Simulation summary

F6LiNiTl2 (Fm-3m) by PBE+U => net magnetization 0.00 μ_B/atom
LiLu4Mn3Sn4 (Cm) by PBE => net magnetization 0.56 μ_B/atom
TaCrN2 (Pmm2) by r2SCAN => net magnetization 0.25 μ_B/atom
LaNiO4Sc (I4mm) by revTPSS => net magnetization 0.09 μ_B/atom
BiFeO3 (R3m) by LDA+U => net magnetization 1.00 μ_B/atom; vs experimental value: BiFeO3 (perovskite): saturation moment per atom = 0.01 μB (in a saturating field, 5 K, weak ferromagnetism of canted antiferromagnet, epitaxial film, SQUID magnetometry)
Co2FeAl (Cmcm) by PBEsol => net magnetization 1.23 μ_B/atom; vs experimental value: Co2FeAl (L2_1, Fm-3m): saturation moment per atom = 1.23 μB
Ni2O4Tl3 (Fddd) by PBE+U => net magnetization 0.03 μ_B/atom
Rh2SnV (I4/mmm), (001)-plane biaxial strain: -0.5% by SCAN => net magnetization 0.43 μ_B/atom
BaNbMnSb2 (I-4m2) by PBE => net magnetization 0.45 μ_B/atom
CrFeNi2 (Pmmm), (001)-plane biaxial strain: -1.6% by PBE => net magnetization 0.00 μ_B/atom
Co2Fe3Mn (P4/mmm) by LAK => net magnetization 2.51 μ_B/atom
O4V2Zn (I41/a) by r2SCAN => net magnetization 0.57 μ_B/atom
Co7Rh (Fmmm) by rev-vdW-DF2 => net magnetization 1.52 μ_B/atom
Mn2PtNi5 (P4/mmm) by PBEsol => net magnetization 1.18 μ_B/atom
AlCrO6Sr3 (R-3c) by r2SCAN => net magnetization 0.00 μ_B/atom
Ca2Co6GdZn9 (P6/mmm) by PBE+U => net magnetization 0.29 μ_B/atom
Mn2Pd (P-3m1) by r2SCAN (remark: not the ground state) => net magnetization 2.64 μ_B/atom
CoFe (Cmmm) by WC => net magnetization 2.15 μ_B/atom; vs experimental value: CoFe (ordered CsCl type, Pm-3m): saturation moment per atom = 2.5 μB (298 K, atomically ordered, approximate value)
CdCo2O3 (C2/m) by PBE => net magnetization 0.00 μ_B/atom
TaWRh3Co3 (P-4m2) by PBE => net magnetization 0.07 μ_B/atom
cubic FeMoO6Sr2, under an applied pressure of 2 GPa by PBEsol (remark: doubtful) => net magnetization 0.40 μ_B/atom; vs experimental value: FeMoO6Sr2 (double perovskite, I4/m) at ambient pressure: saturation moment per atom = 0.3 μB (approximate, low temperature)
CoPd (R-3m), +2% uniaxial strain along [0001], other dimensions held by PBE => net magnetization 1.09 μ_B/atom; vs experimental value: unstrained CoPd (alloy, Fm-3m): saturation moment per atom = 1.165 μB (magnetic induction)
cubic perovskite KNiF3 (Pm-3m), +2.4% uniaxial strain along [110], other dimensions held by PBE+U => net magnetization 0.00 μ_B/atom
Cs2F6LiTi (Fm-3m), under an applied pressure of 3 GPa by PBEsol => net magnetization 0.10 μ_B/atom
CuF4In (Cmmm) by r2SCAN => net magnetization 0.02 μ_B/atom
Cr6PSb5 (R32), lattice parameters set to Cr6PAs5 values by PBEsol => net magnetization 0.88 μ_B/atom
VSnS4, sheet, +1% uniaxial strain in its plane, at right angles to a shortest lattice vector by PBEsol => net magnetization 0.11 μ_B/atom
Al3NdNiPd (P63/mmc) by PBEsol => net magnetization 0.57 μ_B/atom
Mn2FeCoNi12 (I4/mmm) by WC => net magnetization 1.15 μ_B/atom
ScVSe2Te2 (P-6m2), +1% biaxial strain in the (0001) plane by PBE+D3(BJ) => net magnetization 0.15 μ_B/atom
FeMnNi2 (Cmmm), (100)-plane biaxial strain: +2.4% by revTPSS => net magnetization 0.00 μ_B/atom
Fe3Al (Fm-3m), on the lattice of Fe3Ga by LDA => net magnetization 1.49 μ_B/atom; vs experimental value: unstrained Fe3Al (Fm-3m): saturation moment per atom = 1.3 μB